Simulation summary

scheelite-type scandium orthovanadate (space group I4_1/a), Ti_{V}, 1/8 substitution
functional: DFT-r2SCAN
calculated widest DOS gap near the Fermi level EF: 2.537 eV
calculated energy of the lowest unoccupied state relative to the highest occupied state: 0.000 eV
measured: undoped ScVO4 (I41/amd): optical gap 3.49 eV (77 K, lowest band of the luminescence excitation spectrum)

TeOSe (space group P21/m)
functional: SG4
calculated widest DOS gap near the Fermi level EF: 1.164 eV
calculated energy of the lowest unoccupied state relative to the highest occupied state: 1.164 eV

In1 N8 Sc7 (space group Pmmm), Si_{N} (site 2 of 5), 1/16 substitution
functional: DFT-HSE06
remark: doubtful
calculated widest DOS gap near the Fermi level EF: 0.380 eV
total spin moment ms of the cell: 0.003 μ_B
largest on-site spin moment: 0.004 μ_B

cubic AlLiRb₂H₆ (space group Fm3̄m), Rb-site K, 1 out of 8
functional: DFT-HSE06
calculated widest DOS gap near the Fermi level EF: 3.315 eV
calculated energy of the lowest unoccupied state relative to the highest occupied state: 3.315 eV

In2 Mn1 O6 Zn1 (space group R3)
functional: GW (G₀W₀@HSE06)
calculated widest DOS gap near the Fermi level EF: 4.145 eV
calculated energy of the lowest unoccupied state relative to the highest occupied state: 4.145 eV

F6 Ga1 In2 Na1 (space group Fm-3m), Pb_{Ga}, 1/4 substitution
functional: DFT (LDA)
calculated widest DOS gap near the Fermi level EF: 2.547 eV
calculated energy of the lowest unoccupied state relative to the highest occupied state: 0.000 eV

α-NiMoO4 (space group C2/m), Mn substituting for Ni (site 1 of 2), 1 in 4
functional: GW (G₀W₀@r2SCAN)
calculated widest DOS gap near the Fermi level EF: 2.371 eV
calculated energy of the lowest unoccupied state relative to the highest occupied state: 2.371 eV
measured: undoped NiMoO4 (C2/m): band gap 2.0 eV

Fr5AgSb2 (space group R-3m)
functional: Hartree-Fock
calculated widest DOS gap near the Fermi level EF: 5.503 eV
calculated energy of the lowest unoccupied state relative to the highest occupied state: 5.503 eV

Cs2CaCd2Te4 (space group C2/m), neutral Cd interstitial, 36-atom cell
functional: DFT (LDA)
calculated widest DOS gap near the Fermi level EF: 1.052 eV
calculated energy of the lowest unoccupied state relative to the highest occupied state: 1.052 eV

SiN2 (space group Pa-3), Na substituting for Si, 1 in 16
functional: GFN1-xTB (tight binding)
calculated widest DOS gap near the Fermi level EF: 6.273 eV
calculated energy of the lowest unoccupied state relative to the highest occupied state: 0.000 eV

BaAgF5 (space group P-1)
functional: DFT-HSE06
calculated widest DOS gap near the Fermi level EF: 4.295 eV
calculated energy of the lowest unoccupied state relative to the highest occupied state: 3.621 eV

InGa7Te3Se5 (space group P3m1), Sn substituting for Ga (site 3 of 7), 1 in 21
functional: r2SCAN+D3(BJ)
calculated widest DOS gap near the Fermi level EF: 0.585 eV
calculated energy of the lowest unoccupied state relative to the highest occupied state: 0.000 eV

Ba2 Co1 La2 O12 Te2 (space group R-3), F_{i}×, 38-atom host supercell
functional: DFT-PBEsol
remark: doubtful
calculated widest DOS gap near the Fermi level EF: 0.279 eV

Ca2 N4 Sr1 W1 (space group Pmn2_1), Ba_{Sr}, 1/4 substitution
functional: revM06
calculated widest DOS gap near the Fermi level EF: 5.064 eV
calculated energy of the lowest unoccupied state relative to the highest occupied state: 5.064 eV

WTe2 (tungsten telluride), Se_{Te} in a sheet, 7.14% Se-doped
functional: DFT-PBEsol
calculated widest DOS gap near the Fermi level EF: 1.236 eV
calculated energy of the lowest unoccupied state relative to the highest occupied state: 1.236 eV

Ba1 Cu1 P3 Si2 (space group P2_1/m), Na_{Ba}, 1/6 substitution
functional: DFT-HSE06
calculated widest DOS gap near the Fermi level EF: 1.009 eV
calculated energy of the lowest unoccupied state relative to the highest occupied state: 0.000 eV

high-pressure delta-vanadia
functional: DD-r2SCANH
calculated widest DOS gap near the Fermi level EF: 2.587 eV
calculated energy of the lowest unoccupied state relative to the highest occupied state: 2.587 eV
measured: V2O5 (orthorhombic alpha-V2O5, Pmmn): optical gap 2.47 eV (powder, UV-Vis absorption)

Cd1 Cs2 F6 Ni1 (space group Fm-3m), Ga_{Cd}, 1/4 substitution
functional: HLE16
remark: not the ground state; doubtful
calculated widest DOS gap near the Fermi level EF: 2.408 eV

Sc2InN3 (space group P2/m), Hg substituting for In, 1 in 4
functional: DFT-PBEsol
calculated widest DOS gap near the Fermi level EF: 0.336 eV
calculated energy of the lowest unoccupied state relative to the highest occupied state: 0.000 eV

sillimanite (Al2SiO5), Ag_{Al} (4-fold site), 1/16 substitution
functional: HISS
remark: doubtful: the cell isn't fully relaxed
calculated widest DOS gap near the Fermi level EF: 5.426 eV
calculated energy of the lowest unoccupied state relative to the highest occupied state: 2.623 eV
measured: undoped Al2SiO5 (Pnma): band gap 9.1 eV (single crystal, XPS valence edge plus core-level electron energy loss onset)

Ba2 Ga1 In1 O5 (space group Ima2), Cd_{Ga}, 1/4 substitution
functional: DFT-HSE06
remark: doubtful: the k-mesh, or the interpolation on it, may be too coarse
calculated widest DOS gap near the Fermi level EF: 2.924 eV

InAl5N6 (space group P3m1), neutral N vacancy (site 6 of 6), 48-atom cell
functional: DFT-HSE06
remark: doubtful
calculated widest DOS gap near the Fermi level EF: 2.283 eV
total spin moment ms of the cell: 0.500 μ_B
largest on-site spin moment: 0.067 μ_B

epsilon-indium(II) selenide (space group P-6m2), Au_{Se} (site 1 of 2), 1/16 substitution
functional: DD-RSH-CAM
remark: doubtful
calculated widest DOS gap near the Fermi level EF: 0.849 eV
total spin moment ms of the cell: 0.500 μ_B
largest on-site spin moment: 0.047 μ_B
measured: undoped InSe (P-6m2): band gap 1.31 eV (4 K, near-band-edge photoluminescence peak)

Cd1 Mg1 S2 (space group P-4m2), Zn_{Mg}, 1/8 substitution
functional: DFT-HSE06
calculated widest DOS gap near the Fermi level EF: 3.062 eV
calculated energy of the lowest unoccupied state relative to the highest occupied state: 3.062 eV